Calculations on Ag5IO6 (silver orthoperiodate) (R-3c) with BEEF-vdW yield a calculated min. direct gap of 0.12 eV. Experimentally, it has a band gap of 1.4 eV (optical).

With revTPSS, we obtain for CsCl-type thallium iodide (Pm-3m) (remark: without LO-TO splitting) a highest optical phonon frequency at Γ of 36 1/cm. Experiment gives TlI (Pm-3m) a zone-centre TO phonon of 53 cm⁻¹ (CsCl type, infrared absorption).